Computed values

[DFT-HSE06] HfZr3Ta4N4 in I4mm: volume = 14 Å³/atom
[DFT-PBEsol] tetragonal Al1 Ga1 La6 Zn4 in I4/mmm (remark: without LO-TO splitting): highest zone-center phonon = 216 cm-1
[DFT-r2SCAN] cubic KTaO3 (remark: doubtful: two programs disagree under PBEsol): lowest optical phonon at the zone centre (negative if imaginary) = 18.14 cm⁻¹
[DFT-PBEsol] tetragonal Ga4 Hf1 Sb4 Sc3 in I4mm: volume = 21 Å³/atom
[DFT-HSE06] hexagonal Co3 Ni2 Pd1 in P-6m2, -0.5% biaxial strain in the (11-20) plane (remark: doubtful: the cell isn't fully relaxed): volume = 12 Å³/atom
[M05-2X] RbScPH in P63mc: computed band gap = 4.9 eV
[vdW-DF-cx] trigonal B1 Ga1 N1 P1 in P3m1, -4.5% biaxial strain in the (10-10) plane: energy relative to the unstrained cell = 67.13 meV/atom, mean in-plane stress, positive in tension = -21.41 GPa
[DFT-HSE06] monoclinic Ag6 As1 P1 S8 in Pm: energy of mixing from Ag3PS4 and Ag3AsS4 in the Pmn21 structure = 0.762 meV/atom
[DFT-HSE06] trigonal Nb2 Ru1 in P-3m1, on the lattice of Hf2Ru: density of states within about 0.2 eV of the Fermi level = 0.322 states/eV per atom
[DFT-r2SCAN] rhombohedral Ga1 N1 Zr2 in R3m: lattice constant a = 3.250 Å, lattice constant c = 21.19 Å, density = 6.843 g/cm³, mean distance to the nearest neighbour = 2.428 Å
[N12] tetragonal Mg1 Ti1 Zn1 in P4/nmm, on the lattice of MgHfZn: computed band gap = 0.0 eV
[DFT-r2SCAN] monoclinic Pt2 S7 Sn2 Te1 in Cm, +3.6% shear strain between [001] and [010]: energy relative to the unstrained cell = 2.148 meV/atom, shear stress = 0.820 GPa
[DFT-PBEsol] Sn2SiGe2 in R3m, at 6 GPa: volume = 24 Å³/atom
[CHGNet 0.3.0 (machine-learned potential)] rhombohedral Cu1 Pd1 Sr2 in R3m, -2% biaxial strain in the (11-20) plane: volume = 31 Å³/atom
[DFT-r2SCAN] trigonal K3 O6 Rb1 S1 Se1 in P3m1: formation energy = -1.7 eV/atom
[HISS+SOC] hexagonal Mg3 Zr1 in P-6m2: density of states within about 0.2 eV of the Fermi level = 0.577 states/eV per atom, mean Fermi velocity = 4.291 10⁵ m/s
[DFT-PBEsol] tetragonal Cu1 Nb1 Ru2 W2 in P4mm: density = 13.81 g/cm³, mean distance to the nearest neighbour = 2.703 Å, lattice constant a = 2.764 Å, lattice constant c = 11.43 Å, mean distance from the W site to its first shell of neighbours = 2.815 Å
[r²SCAN+D3(BJ)] In2Br4ICl in Cm (remark: doubtful): hole mass (harmonic mean over directions) = 2.324 m_e
[DFT-PBEsol] rhombohedral As1 Ge1 P1 Sn1 in R3m (remark: without LO-TO splitting): highest zone-center phonon = 318 cm-1
[r²SCAN+rVV10] monoclinic F8 In1 Pt2 in C2/m: mean distance to the nearest neighbour = 1.980 Å, lattice constant c = 5.559 Å, mean distance from the Pt site to its 4 nearest neighbours = 1.976 Å
[HSEsol+SOC] A15 Ti3Pt, +1% biaxial strain in the (111) plane: density of states within about 0.2 eV of the Fermi level = 0.829 states/eV per atom, energy relative to the unstrained cell = 1.762 meV/atom, mean in-plane stress, positive in tension = 1.840 GPa
[DFT-HSE06] tetragonal C2 Cu1 Rb1 in P4_2/mmc: volume = 26 Å³/atom [lab value: volume 25.13 Å³/atom (diffraction)]
[DFT-HSE06] trigonal Hg1 Mg3 S2 Te2 in P3m1: computed band gap = 1.3 eV
[DFT (LDA)] orthorhombic Al5 Bi2 P1 Sb2 in Imm2: computed smallest direct gap = 0.592 eV